cubic perovskite TlMnCl3 (space group Pm-3m) was studied in rev-vdW-DF2, where its bulk modulus B equals 38 GPa.
bcc tungsten was studied in BEEF-vdW, where its bulk modulus B equals 305 GPa. In experiments on W (Im-3m), the bulk modulus is 310 GPa (bcc).
wolframite indium tantalate (space group P2/c, monoclinic) was studied in revPBE+D3, where its bulk modulus B equals 171 GPa. Experimentally, it has a bulk modulus of 179 GPa (powder, X-ray diffraction under pressure).
Within PBEsol, hexagonal holmium manganite (space group P6_3cm, hexagonal) is found to have a bulk modulus B of 171 GPa.